[HSE06@PBE] InGaAl2N4 [I-4]: theoretical band gap = 3.1 eV
[HSEsol] BiSbSeTe2 [#11]: theoretical band gap = 0.4 eV
[GGA-PBE] Fe4Co6AlGa [#139]: theoretical band gap = 0.0 eV
[GGA-PBEsol] Y2AlSi2 [Immm], (100) surface, 12.2 Å film: theoretical band gap = 0.0 eV
[GGA-PBE] TiWN [#156]: theoretical band gap = 0.0 eV
[GGA-PBE] Cd2ZnSTe2(11-20) surface [#156], 8.6 Å thick film: theoretical band gap = 1.6 eV
[GGA-PBEsol] α-quartz BeF2 [P3121], (0001) surface, 5.2 Å film: theoretical band gap = 7.2 eV
[revPBE] Ge4BiSb3Te10 [#6] (remark: doubtful: the k-points may have missed a band edge, or a crossing of bands): theoretical band gap = 0.2 eV
[HSE06@PBE] Ga3PAs2 [#44]: theoretical band gap = 1.7 eV
[HSE03] NaAs(100) surface [#19], 14.8 Å thick film (remark: doubtful: the gap is so narrow that the bands may be crossed or inverted): theoretical band gap = 0.1 eV
[HSE06@PBE] RbF(001) surface [#225], 13.7 Å thick film: theoretical band gap = 6.8 eV [observed: bulk RbF (Fm-3m): optical gap = 9.5 eV (lowest absorption peak)]
[GGA-PBEsol] BaSrZn2O2S2 [#38]: theoretical band gap = 2.2 eV
[HSE06@PBE] Cd2HgS2Se(010) surface [#8], 4.1 Å thick film: theoretical band gap = 2.6 eV
[HSE06@PBE] YNbO4 [P21/c]: theoretical band gap = 4.0 eV [observed: YNbO4 (C2/c): optical gap = 4.4 eV (at an unstated temperature, from Tauc plots of transmittance, on a single crystal)]
[HSE06@PBE] Nb2O5(010) surface [#59], 19.3 Å thick film: theoretical band gap = 3.2 eV [observed: Nb2O5 (phase not stated): band gap = 3.4 eV (n-type)]
[GGA-PBE] TaAsO5 [#15]: theoretical band gap = 3.6 eV